Simulation summary

[PET-MAD-S 1.6 (machine-learned potential)] Sc₃PTe [P2₁/m, monoclinic]: average volume per atom = 22 Å³ per atom
[DFT-HSE06] La₅In₃(1 0 0) surface [I4/mcm, tetragonal], 12.7 Å thick (remark: doubtful: it includes the strain energy of another functional's geometry): surface energy σ = 1.0 J/m^2
[DFT-r2SCAN] BaMg₆Al₂ [P4/mmm, tetragonal], Au incorporated on the Mg sublattice (AuMg) (14-fold site), 2.08% Au doping: a-axis lattice constant = 4.813 Å, lattice constant c = 9.698 Å, average nearest-neighbor distance at the 14-coordinate dopant site = 3.194 Å, volume change per atom = -0.979 %
[PET-OMat-S (machine-learned potential)] Heusler FeCo₂Ga, Zn incorporated on the Fe sublattice (ZnFe), on 1 of 8 sublattice sites: substitutional energy = 0.3 eV
[DFT-PBEsol] Pd₅Au₄Bi [P4/mmm, tetragonal] (remark: without LO-TO splitting): highest-frequency Γ mode without LO–TO splitting = 172 cm-1
[DFT-HSE06] PdCu3 [P63/mmc], neutral Cu vacancy, 24-atom cell (remark: doubtful): mean density of states in a window of roughly ±0.4 eV centred on EF = 0.250 states/eV per atom
[vdW-DF3-opt1] BaRh3Ge2 [P6/mmm], Y substituting for Ba, 1 in 6: mean density of states in a window of roughly ±0.4 eV centred on EF = 0.364 states/eV per atom
[DFT-PBEsol] Y₃Si₄ [Cmcm, orthorhombic], Ga incorporated on the Si sublattice (GaSi) (next to 3 Si and 6 Y), 6.25% Ga doping: a-axis lattice constant = 3.945 Å, b-axis lattice constant = 10.44 Å, lattice constant c = 13.52 Å, average nearest-neighbor distance at the 9-coordinate dopant site = 2.834 Å, volume change per atom = 0.305 %
[PBEsol+DMFT] silver gallium telluride [I4̄2d, tetragonal], Ti incorporated on the Ag sublattice (TiAg), on 1 of 8 sublattice sites: long-time d-shell moment in the paramagnet (maximum over sites) = 2.499 Bohr magnetons, largest instantaneous d-shell magnetic moment = 2.704 Bohr magnetons
[r2SCAN+D3(BJ)-ATM+SOC] TiTe2 [P63mc]: calculated bandgap = 0.0 eV [lab value: TiTe2 (P-3m1): band gap 0 eV (metallic, no gap)]
[r2SCAN+SOC] Ir3Si [I4/mcm], (101) surface, 10.9 Å film (remark: doubtful: it includes the strain energy of another functional's geometry): surface energy σ = 2.4 J/m^2
[vdW-DF3-opt2] Ti₃Nb₂Ru₅(1 0 1) surface [P4/mmm, tetragonal], 9.0 Å thick: mean density of states in a window of roughly ±0.2 eV centred on EF = 0.746 states/eV per atom